Simulation summary

r2SCAN+rVV10 gives RbVCl6 (C2/c) a B0 of 18 GPa.
r2SCAN meta-GGA predicts that lanthanum dititanate pyrochlore has a B0 of 189 GPa.
r2SCAN meta-GGA gives TiVC2 (P-3m1) a B0 of 292 GPa.
r2SCAN meta-GGA gives BaCaSi (Pnma) a B0 of 33 GPa.
r2SCAN+rVV10 gives GaAl4As5 (I-4) a B0 of 77 GPa.
r2SCAN meta-GGA gives Rb3Ca2VMo2O12 (C2) a B0 of 43 GPa.
r2SCAN+U predicts that cubic copper oxoselenite has a B0 of 69 GPa. When it is measured, the bulk modulus is 74.8 GPa (cubic, quoted from earlier high-pressure experiment).
r2SCAN+rVV10 gives In3Se (R-3m) a B0 of 42 GPa.
r2SCAN+rVV10 gives Li2BeSnTe4 (Pc) a B0 of 30 GPa.
r2SCAN meta-GGA gives Cs3NaRe2N6 (Cc) a B0 of 23 GPa.
r2SCAN meta-GGA gives PbNd3Hf3SbO14 (P3121) a B0 of 172 GPa.
r2SCAN+U gives ordered W0.125Mo0.875O3 (R3) a B0 of 36 GPa.
r2SCAN+rVV10 predicts that ordered InAs0.25P0.75 (I-42m) has a B0 of 68 GPa.
DFT (PBEsol) predicts that Zr2Si (I4/mcm) has a B0 of 135 GPa.
r2SCAN meta-GGA gives Ca4Ta3NbN8 (P2/m) a B0 of 207 GPa.
r2SCAN+U predicts that Mn2W3O8 (P63mc) has a B0 of 181 GPa.